Q: What does DFT (PBEsol) give for Pd2TiMg [Fm-3m] (remark: without LO-TO splitting)?
A: The ω_max(Γ) is 295 1/cm.

Q: What does r2SCAN meta-GGA give for half-Heusler BiCoZr (uniaxially strained by +1% along [110])?
A: The calculated density is 10.04 g cm⁻³, the nearest-neighbor distance averaged over all atoms is 2.669 Å, the shortest center-to-vertex distance in the Zr coordination polyhedron is 2.666 Å, the largest Zr–ligand distance in the first coordination shell is 2.697 Å and the ⟨ε⊥⟩ is -0.286 %.

Q: What does mBEEF give for InCsCl2 [R-3m]?
A: The E_form is -1.58 eV per atom.

Q: What does DFT (PBEsol) give for BiGaO4 [Cmmm] (remark: doubtful: two programs disagree under PBEsol)?
A: The lowest zone-centre optic mode frequency (negative when imaginary) is 83.49 1/cm.

Q: What does r2SCAN+D3(BJ) give for SiSe [Cmc21]?
A: The cell volume per atom is 24.4 Å³ per atom.

Q: What does rev-vdW-DF2 give for Bi2S2Te [C2/m] (+1.5% uniaxial strain along [100], other dimensions held) (remark: without LO-TO splitting)?
A: The ω_max(Γ) is 227 1/cm.

Q: What does DFT-LDA give for MoK3O3F3 [R3]?
A: The cell volume per atom is 15.5 Å³ per atom.

Q: What does MACE-MPA-0+D3(BJ) (machine-learned potential) give for BiAlCdS [R3m]?
A: The cell volume per atom is 28.1 Å³ per atom.

Q: What does DFT (PBEsol) give for Al3PdRh2 [P4/mmm]?
A: The E_form is -1.01 eV per atom.

Q: What does WC give for BiYNa2Te4 [P2/m] ((100) biaxial strain, ε∥ = +2%, ε⊥ = 0)?
A: The E(ε) − E(0) is 5.284 meV atom⁻¹ and the mean in-plane stress (negative in compression) is 1.245 GPa.

Q: What does HSE06 hybrid DFT give for YCsSeTe [R3m]?
A: The computed E_gap is 2.27 eV.

Q: What does HSE06 hybrid DFT give for RbMgH3 [R-3m]?
A: The computed E_gap is 3.82 eV.

Q: What does r2SCAN meta-GGA give for GaIn4PSb4 [R3m]?
A: The lowest zone-centre optic mode frequency (negative when imaginary) is 27.35 1/cm.

Task: estimate the GAM result for Co2NbB2 [I4/mmm].
Answer: density of states N(E) averaged over approximately EF ± 0.2 eV 0.704 states/eV per atom

Task: estimate the HSE06+D3 result for C2BiO3 [C2/m] (-0.8% biaxial strain in the (100) plane).
Answer: cell volume per atom 14.2 Å³ per atom

Q: What does HISS give for CdBeSeTe [Pmm2] (+1% isotropic strain within the (100) plane)?
A: The cell volume per atom is 25.4 Å³ per atom.

Task: estimate the DFT-LDA result for Cs2K2OI2 [I4/mmm].
Answer: hole effective mass (harmonic mean over directions) 2.371 m₀, modulus of rigidity (Hill average) 5.19 GPa, VRH Young's modulus 14.15 GPa, C11 34.94 GPa, C12 16.10 GPa and C13 5.96 GPa

Task: estimate the r2SCAN+SOC result for GaPt5P [P4/mmm] (uniaxially strained by -3% along [110]).
Answer: density of states N(E) averaged over approximately EF ± 0.2 eV 0.182 states/eV per atom, E(ε) − E(0) 14.96 meV atom⁻¹ and uniaxial tensile stress (negative in compression) -11.16 GPa

Task: estimate the PBEsol+SOC result for MoK2Br6 [R-3].
Answer: density of states N(E) averaged over approximately EF ± 0.2 eV 0.548 states/eV per atom, highest spin moment of any atom 1.657 μB and magnitude of the largest atomic orbital magnetic moment 0.132 μB

Q: What does r2SCAN meta-GGA give for Pb2Au2LiNaTe4 [P2] (uniaxially strained by -1% along [100])?
A: The E(ε) − E(0) is 0.282 meV atom⁻¹ and the uniaxial tensile stress (negative in compression) is -0.290 GPa.

Task: estimate the r2SCAN meta-GGA result for Zn4SrS5 [C2/m].
Answer: calculated density 4.488 g cm⁻³, nearest-neighbor distance averaged over all atoms 2.505 Å, a-axis length 12.10 Å, unit-cell edge length b 3.687 Å, c-axis lattice parameter 9.522 Å and β (conventional cell) 117.4 degrees

Experimentally, unstrained Al4SiC4 (hexagonal wurtzite-type Al4SiC4, P63mc) has a band gap of 2.5 eV (phase modulated spectroscopic ellipsometry).
Q: What does r2SCAN meta-GGA give for α-Al4SiC4 (+0.75% isotropic strain within the (0001) plane)?
A: The computed E_gap is 1.49 eV.

Experiment gives unstrained SnTe (Fm-3m) a volume of 31.45 Å³/atom (diffraction).
Q: What does DFT (PBEsol) give for rock-salt SnTe [Fm-3m] (uniaxially strained by -1.5% along [001])?
A: The cell volume per atom is 30.6 Å³ per atom.

Task: estimate the WC+SOC result for Li3Ni [P4/mmm] (with the lattice vectors of NiAu3).
Answer: density of states N(E) averaged over approximately EF ± 0.2 eV 0.500 states/eV per atom and mean Fermi speed 5.153 10⁵ m/s